Computed values

Q: What does DFT (LDA) give for Cd2SSe (space group P-4m2)?
A: The lowest optical phonon at the zone centre (negative if imaginary) is 47.13 cm⁻¹.

Q: What does DFT-PBE give for vanadium diselenide (space group Pnnm)?
A: The magnetic moment is 0.4 μB per atom.

Q: What does DFT-PBE give for L10 NiCu (space group P4/mmm)?
A: The volume is 11 Å³ per atom.

Q: What does DFT-PBEsol give for ordered Hf0.5Zr0.5O2 (space group P-4m2) (biaxially strained by +3% in the (001) plane)?
A: The energy relative to the unstrained cell is 33.65 meV/atom and the mean in-plane stress, positive in tension is 16.08 GPa.

Q: What does PBE0@PBE give for a 2D sheet of WSSe (strained -1.6% along both in-plane axes) (remark: doubtful)?
A: The ionization energy is 6.3 eV.

Q: What does GFN1-xTB (tight binding) give for ordered Ge0.125Si0.875 (space group R3)?
A: The volume is 20 Å³ per atom.

Q: What does DFT-PBE give for AlC2N (space group Pmm2)?
A: The density of states within about 0.2 eV of the Fermi level is 0.088 states/eV per atom.

Task: estimate the HSE06@PBE result for MgZn2O3 (space group Imm2) (uniaxially strained by +1.2% along [001]).
Answer: computed smallest direct gap 3.241 eV
As measured, MgZn2O3 (alloy, P63mc) has a band gap of 3.99 eV (film, optical transmission).

Q: What does PET-OMAD-S (machine-learned potential) give for omega-phase titanium?
A: The volume is 16 Å³ per atom.
Experiment gives Ti (P63/mmc) a volume of 17.66 Å³/atom (diffraction).

Task: estimate the PET-OMat-S (machine-learned potential) result for Cd3Cu3S5Se (space group Cm).
Answer: volume 22 Å³ per atom

Task: estimate the DFT-PBEsol result for Hf3ZrO8 (space group Amm2) (+1.6% uniaxial strain along [100]).
Answer: volume 11 Å³ per atom

Task: estimate the CHGNet 0.3.0+D3(BJ) (machine-learned potential) result for Hf2ZrTiO8 (space group I-4) (biaxially strained by +2.4% in the (100) plane).
Answer: energy relative to the unstrained cell 5.438 meV/atom and mean in-plane stress, positive in tension 4.616 GPa

Task: estimate the PBE+D3(BJ) result for WMo2ReS8 (space group P-6m2) (+3% [11-20] uniaxial strain, lateral dimensions fixed).
Answer: mean distance to the nearest neighbour 2.395 Å, shortest distance from Re to its first shell of neighbours 2.383 Å and longest distance from Re to its first shell of neighbours 2.392 Å

Q: What does GW (G0W0 from PBE) give for CaMg2Bi2 (space group P-3m1)?
A: The computed smallest direct gap is 1.105 eV.

Task: estimate the PBEsol0 result for Pb3WO5BrCl (space group Cmcm) (biaxially strained by -3% in the (010) plane).
Answer: computed smallest direct gap 4.258 eV

Q: What does DFT-PBEsol give for CrMoN2 (space group Pmm2) (-1% biaxial strain in the (001) plane)?
A: The lattice constant a is 2.678 Å, the lattice constant b is 2.737 Å, the lattice constant c is 4.789 Å, the density is 8.323 g/cm³, the mean distance to the nearest neighbour is 2.063 Å and the shortest distance from N to its first shell of neighbours is 2.046 Å.

Q: What does SevenNet-0 (machine-learned potential) give for ordered Zr0.5Ti0.5Si2 (space group Amm2)?
A: The volume is 16 Å³ per atom.

Task: estimate the DFT-PBEsol result for Ge3N4 (space group I-43d) (at 2 GPa).
Answer: lattice constant a 6.784 Å, density 5.826 g/cm³, mean distance to the nearest neighbour 1.843 Å, shortest distance from Ge to its first shell of neighbours 1.843 Å, longest distance from Ge to its first shell of neighbours 1.843 Å and change in volume -1.026 %
Measurements on Ge3N4 (hexagonal) at ambient pressure find a density of 5.25 g/cm³ (powder, 298 K).

Q: What does DFT-PBEsol give for half-Heusler TiPtGe (space group F-43m) (biaxially strained by +0.8% in the (001) plane)?
A: The density is 10.05 g/cm³, the mean distance to the nearest neighbour is 2.568 Å, the shortest distance from Pt to its first shell of neighbours is 2.568 Å, the longest distance from Pt to its first shell of neighbours is 2.568 Å and the strain normal to the (001) plane is -0.978 %.

Q: What does SevenNet-0 (machine-learned potential) give for perovskite yttrium scandate?
A: The volume is 13 Å³ per atom.

Q: What does DFT-PBEsol give for Ga6InAlN8 (space group P-42m) (+1% (001) biaxial strain, out-of-plane dimension fixed)?
A: The energy relative to the unstrained cell is 2.689 meV/atom and the mean in-plane stress, positive in tension is 3.822 GPa.

Task: estimate the PET-OMat-S (machine-learned potential) result for CdZn3SeTe3 (space group P4/mmm).
Answer: elastic constant C44 22.93 GPa

Q: What does DFT-PBEsol give for LuDyFe4 (space group F-43m)?
A: The density of states within about 0.2 eV of the Fermi level is 2.022 states/eV per atom, the spin polarisation near the Fermi level is 57.50 % and the largest spin moment on one atom is 5.011 μB.

Task: estimate the PET-OMAD-S (machine-learned potential) result for ordered Sc0.8Al0.2N (space group R-3m) (biaxially strained by +1.2% in the (0001) plane).
Answer: volume 11 Å³ per atom

Q: What does PET-MAD-S 1.6 (machine-learned potential) give for magnesium silicon nitride (space group R3m) (remark: without LO-TO splitting)?
A: The highest zone-center phonon is 1070 cm⁻¹.
In the lab, MgSiN2 (wurtzite-derived orthorhombic, Pna21) shows a highest zone-centre phonon of 1026 cm⁻¹ (powder, Raman).

Task: estimate the PET-OMAD-S (machine-learned potential) result for Cd2MgSe3 (space group P3m1).
Answer: volume 27 Å³ per atom

Task: estimate the PBE+D3(BJ) result for InAl5P6 (space group P31m).
Answer: volume 21 Å³ per atom

Q: What does DFT-r2SCAN give for AlB3N2As2 (space group Pmm2) (at 6 GPa)?
A: The computed smallest direct gap is 0.657 eV.

Task: estimate the r²SCAN+D3(BJ) result for Mo3ReS4Te4 (space group Pm) (biaxially strained by +0.8% in the (001) plane).
Answer: volume 21 Å³ per atom

Task: estimate the DFT-PBEsol result for Bi2RuFeO6 (space group R3) (biaxially strained by +1% in the (0001) plane).
Answer: largest spin moment on one atom 3.604 μB, energy relative to the unstrained cell 1.712 meV/atom and mean in-plane stress, positive in tension 2.440 GPa

Q: What does CHGNet 0.3.0 (machine-learned potential) give for silicon dioxide (space group P6_322) (+1.5% (11-20) biaxial strain, out-of-plane dimension fixed)?
A: The energy relative to the unstrained cell is 3.688 meV/atom and the mean in-plane stress, positive in tension is 2.392 GPa.

Task: estimate the DFT-r2SCAN result for MnGa4 (space group Im-3m).
Answer: largest spin moment on one atom 2.101 μB
As measured, it has an ordered moment of 0.8 μB (cubic PtHg4 type, for Mn, 1.5 K, neutron powder diffraction).